formula  symmetry  case  method  remark  result  experiment
C2H8MgN2O4Te2  P21/c  at 8 GPa  r2SCAN+D3(BJ)  doubtful  directionally averaged hole effective mass (harmonic mean) 0.915 m_e  -
Ba3SSe2  Immm, orthorhombic  shear strain of +3% between the [001] and [100] directions  GLLB-SC  doubtful  electron effective mass m* 0.45 m_e  -
W2CoAg  Pmm2  at 4 GPa  DFT (r2SCAN)  -  longest Ag bond length in the first coordination shell 2.852 Å; relative volume change -1.573 %  -
MgCuAgZn6  Cm, monoclinic  -0.75% equibiaxial strain in (010)  hybrid DFT (HSE06)  -  calculated E_g 0.00 eV  -
MgCr3VS8  R3m, rhombohedral  -  HSE12  -  magnetic moment per atom 0.69 μB/atom  -
Cd5HgS3TeSe2  Cm, monoclinic  -1.6% equibiaxial strain in (001)  DFT (PBEsol)  doubtful: the gap is so narrow that the bands may be crossed or inverted  calculated E_g 0.10 eV  -
Cd2Hg2Zn4SeS7  Pm  -  DFT (PBEsol)  -  calculated lowest direct band-gap energy E_dir 0.639 eV  -
C  R-3m, rhombohedral  uniaxially strained by +1% along [0001]  vdW-DF3-opt1  -  mean atomic volume 9.0 A^3/atom  unstrained C (Fd-3m): volume = 5.67 Å³/atom (313 K, diffraction)
PbH3F2NOS  P-1  at 0.5 GPa  r2SCAN+D3(BJ)  -  calculated E_g 4.53 eV  -
BaSe2Mo2O11  Cmc21  +2.25% biaxial strain in the (010) plane, other dimensions held  DFT (r2SCAN)  -  electron effective mass m* 2.48 m_e  -
NbCoAl5  P4/mmm, tetragonal  -  DFT (r2SCAN)  -  mean atomic volume 15.1 A^3/atom  -
InS2  P-3m1, trigonal  -  DFT (PBEsol)  -  bulk modulus B_0 65 GPa  -